Calculated properties

[PBEsol] orthorhombic CdHg3MgSe5 (space group #44): volume per atom = 28.2 Å3/atom
[PET-MAD-S 1.6 (machine-learned potential)] cubic In2Pd6B (space group #225): volume per atom = 15.1 Å3/atom
[PET-OMat-S (machine-learned potential)] SrNiGa3 (space group I4mm): volume per atom = 19.7 Å3/atom
[SevenNet-l3i5 (machine-learned potential)] stannite-type Cu2ZnSiTe4, under biaxial strain of +0.8% in the (001) plane: volume per atom = 27.3 Å3/atom
[PBEsol] monoclinic MnPd4Pt (space group #12): volume per atom = 14.5 Å3/atom
[HSE06+D3] monoclinic PNO2F6 (space group #12), under 0.5 GPa: volume per atom = 11.8 Å3/atom
[r²SCAN] rhombohedral Ta7Co6 (space group #166), uniaxially strained by +1% along [0001]: volume per atom = 14.1 Å3/atom
[r²SCAN+SOC] Y2Pt3PdSn2 (space group P3m1): volume per atom = 20.1 Å3/atom
[MACE-MPA-0 (machine-learned potential)] tetragonal Nb2CoCu (space group #139), uniaxially strained by +3% along [110]: volume per atom = 14.8 Å3/atom
[r²SCAN] tetragonal Cr8Ni (space group #139): volume per atom = 11.3 Å3/atom
[BEEF-vdW] BaScRhO6 (space group P312): volume per atom = 16.1 Å3/atom
[HSE06] cubic Ti3PbO (space group #221): volume per atom = 15.5 Å3/atom
[PET-OMat-S (machine-learned potential)] orthorhombic HfSc2PdCu2Zn3 (space group #38): volume per atom = 16.6 Å3/atom
[r²SCAN+D3(BJ)] monoclinic C2I4O2Pt2 (space group #15): volume per atom = 28.9 Å3/atom
[optB88-vdW] orthorhombic Al2STe2 (space group #44): volume per atom = 29.8 Å3/atom
[rVV10] orthorhombic V2MoWS8 (space group #25): volume per atom = 18.2 Å3/atom
[PET-MAD-S 1.6 (machine-learned potential)] triclinic HfNbTaTiC4 (space group #2), under biaxial strain of -2.4% in the (100) plane: volume per atom = 10.8 Å3/atom
[PBEsol] Sn3Ge5Pb6 (space group Cm): volume per atom = 32.7 Å3/atom
[PBEsol] monoclinic Zn4SSeTe2 (space group #12): volume per atom = 19.7 Å3/atom
[SevenNet-0 (machine-learned potential)] monoclinic Ni4CuSn (space group #12): volume per atom = 12.4 Å3/atom
[r²SCAN] B19 TiPd (space group #51), uniaxially strained by -1.2% along [100]: volume per atom = 15.4 Å3/atom; vs measured: unstrained TiPd (Pm-3m): volume 16.08 Å³/atom (diffraction)
[PBEsol] monoclinic In3Al2Sb3As2 (space group #8): volume per atom = 29.5 Å3/atom
[PBEsol] Co4Pd3Ni3 (space group P3m1): volume per atom = 11.9 Å3/atom
[PBEsol] cubic BaVS3 (space group #221), under 2 GPa: volume per atom = 19.9 Å3/atom; vs measured: BaVS3 (P63/mmc) at ambient pressure: volume 22.06 Å³/atom (diffraction)